Computed values

Crystal	Space group	System	Method	Computed band gap [eV]	measured
ordered Cs0.5K0.5InO	Cm	-	GLLB-SC	1.9	-
WCaBa2O6	C2/m	+2% uniaxial strain parallel to [001]	PBEsol	2.9	unstrained WCaBa2O6 (I4/m): optical gap = 3.6 eV (at room temperature, from the onset of optical absorption)
Al3Cu4Hf	P4/mmm	-	HSE06	0.0	-
Ag2ScSr	P4/mmm	-	HSE06	0.0	-
ZnTe	-	-	HSE06	2.3	band gap = 2.39 eV (2 K)
TiMo2B4	Immm	-	PBEsol	0.0	-
AcCsTeSe	R3m	-0.5% uniaxial strain parallel to [11-20]	HSE06	2.7	-
Ga2SbB2P5	Cm	-	HSE06	0.9	-
scheelite-type BaMoO4	I41/a	-	DD-RSH-CAM	7.5	optical gap = 4.3 eV (scheelite, powder, solid-state synthesis at 900 C, crystallite size 154 nm, UV-Vis absorption)
TiVRu2Si4	P4/mmm	-	optB86b-vdW	0.0	-
Zn2Pt4La	I4/mmm	lattice parameters set to LaNi4Zn2 values	r²SCAN+rVV10	0.0	-
Tl2CuPSe2	I-4m2	-	PBEsol	0.0	-
MgCdZn3Se5	Imm2	-	HSE06	2.3	-
GaMn	P213	-	HSE06	0.0	-
ordered Ba0.5Ca0.5AgSn	C2	-	PBEsol	0.0	-
In4NPAs2	P-4m2	-	WC	0.0	-